Calculated properties

Calculations on ilmenite-type manganese titanate with r²SCANh yield a largest atom-resolved magnetic moment of 4.14 μ_B, a net magnetization of 0.00 T and a lowest energy among non-FM spin configurations, referenced to FM of -36 meV per magnetic atom. In the lab, MnTiO3 (R-3) shows an ordered moment of 4.55 μB (powder, for Mn, 4.2 K, neutron diffraction).
With DFT (r2SCAN), we obtain for monoclinic Au2F8Sn in C2/m a largest atom-resolved magnetic moment of 0.51 μ_B, a net magnetization of 0.00 T and a lowest energy among non-FM spin configurations, referenced to FM of -58 meV per magnetic atom.